First-principles data

When Pd2AuIn (space group P4/mmm) is calculated with MACE-MPA-0 (machine-learned potential) (remark: without LO-TO splitting), the top zone-centre optical mode is 164 cm-1.

We ran HSE06 hybrid DFT on Ag4SnBi (space group F-43m) (remark: without LO-TO splitting) and found that its top zone-centre optical mode is 204 cm-1.

We ran DFT (PBEsol) on FeRh2Al3 (space group P4/mmm) (remark: without LO-TO splitting) and found that its top zone-centre optical mode is 396 cm-1.

We ran MACE-MPA-0 (machine-learned potential) on SrHfPb2O6 (space group F-43m) (remark: without LO-TO splitting) and found that its top zone-centre optical mode is 763 cm-1.

We ran PET-OMAD-S+D3(BJ) (machine-learned potential) on CO2 (space group R-3c) (under an applied pressure of 2 GPa) (remark: without LO-TO splitting) and found that its top zone-centre optical mode is 2394 cm-1. Measurements on CO2 (alpha-CO2 (cubic), Pa-3) find a highest zone-centre phonon of 2344 cm⁻¹ (film, 65 K, infrared transmission spectroscopy).

We ran r2SCAN meta-GGA on Nb2VMo (space group P4/mmm) (remark: without LO-TO splitting) and found that its top zone-centre optical mode is 263 cm-1.

When YNi2Pb (space group P6_3/mmc) is calculated with PET-OMat-S (machine-learned potential) (remark: without LO-TO splitting), the top zone-centre optical mode is 177 cm-1.

We ran HSE06 hybrid DFT on MgIr2Sn2 (space group P-3m1) (remark: without LO-TO splitting) and found that its top zone-centre optical mode is 303 cm-1.

When SrFe2HfO6 (space group P-6m2) is calculated with PET-OMat-S (machine-learned potential) (remark: without LO-TO splitting), the top zone-centre optical mode is 678 cm-1.

When Zr6RuGa2 (space group P-62m) is calculated with HSE06 hybrid DFT (remark: without LO-TO splitting), the top zone-centre optical mode is 215 cm-1.

We ran SevenNet-l3i5 (machine-learned potential) on Co5AuAgIn5 (space group Cm) (remark: without LO-TO splitting) and found that its top zone-centre optical mode is 295 cm-1.

When SrAt2 (space group P-3m1) is calculated with rev-vdW-DF2 (remark: without LO-TO splitting), the top zone-centre optical mode is 129 cm-1.

When C10H8Br2Cl2N2Pt (space group P-1) (under an applied pressure of 4 GPa) is calculated with r2SCAN+D3(BJ) (remark: without LO-TO splitting), the top zone-centre optical mode is 3238 cm-1.

We ran PET-OMAD-S+D3(BJ) (machine-learned potential) on C4H4N8O2 (space group P2_1/c) (under an applied pressure of 1.5 GPa) (remark: without LO-TO splitting) and found that its top zone-centre optical mode is 3197 cm-1.

We ran DFT-LDA on Na2SnI4 (space group Cmmm) (remark: without LO-TO splitting) and found that its top zone-centre optical mode is 179 cm-1.

When a sheet of Tl2O is calculated with WC (remark: without LO-TO splitting), the top zone-centre optical mode is 395 cm-1.